Calculated properties

crystal	symmetry	system	theory	remark	result	experiment
rhombohedral Li3ZnNCl2	R3m	-	r2SCAN+D4	-	ρ 2.80 g/cm^3; energy relative to the most stable decomposition products 73 meV per atom	-
monoclinic Sr3SnGeN2	P2_1/m	-	r2SCAN+rVV10	-	magnetic moment 0.00 μB/atom	-
orthorhombic Be4SbI5	Pmm2	-	an independent-particle absorption spectrum (r2SCAN+rVV10, shifted to HSE06's gap)	-	double refraction for 589 nm light 0.031; index of refraction n for 589 nm light 2.40; calculated optical absorption edge minus bandgap 1.41 eV	-
tetragonal CsBaAs	P4/nmm	-	r2SCAN+rVV10	-	calculated E_g 1.28 eV	-
monoclinic LiLu2CuTe4	P2_1/m	-	r2SCAN+rVV10	-	mean atomic volume 26.9 Å3/atom	-
cubic Li2AgGe	Fm-3m	-	DFT-PBE	-	magnetic moment 0.00 μB/atom	-
rhombohedral Ge2Te3I4	R-3m	-	DFT-HSE06	-	calculated E_g 1.11 eV	-
monoclinic KHgScSe3	P2_1/m	-	r2SCAN+rVV10	-	ΔE_f -1.25 eV/atom	-
Tm2AlGe3	Pnma	-	DFT-r2SCAN	4f levels left out	calculated E_g 0.00 eV	-
tetragonal CaBeSiO4	I-4	wavelength: 1064	crystal optics for second-harmonic generation (r2SCAN+rVV10's bands, shifted to HSE06's gap)	-	double refraction for 1064 nm light 0.012; shortest phase-matched second-harmonic wavelength 655 nm	-
monoclinic Rb4Ta3SbO12	C2	-	G₀W₀@r2SCAN (with r2SCAN's spin-orbit coupling added)	-	calculated minimum direct band gap (G0W0+SOC) 5.85 eV; calculated minimum direct gap minus fundamental gap from G0W0 with spin-orbit coupling 0.00 eV	-
orthorhombic Tl2Ni3S4	Fmmm	-	DFT-r2SCAN	-	mean atomic volume 20.8 Å3/atom	-
tetragonal Pb2SnF6	I4/mmm	-	r2SCAN+rVV10	-	ΔE_f -2.48 eV/atom	-
orthorhombic CaBrCl	Pnma	-	r2SCAN+rVV10	-	magnetic moment 0.00 μB/atom	-
rhombohedral RbInO2	R-3m	carriers: electrons	full matrix elements in PBEsol, on HSE06's bands	-	full-matrix-element electron mobility 170 cm²/(V s)	-
rhombohedral CrGeTe3	R-3	-	r2SCAN+rVV10	-	maximum local magnetic moment 3.20 μB; net magnetization 0.25 T; energy of the lowest non-ferromagnetic order relative to the ferromagnetic state 2 meV per magnetic atom	ordered moment 3 μB (layered van der Waals crystal, ferromagnetic, single crystal, for Cr, 10 K, magnetization), saturation moment per atom 0.6 μB (layered van der Waals honeycomb, single crystal, 2 K, isothermal magnetization)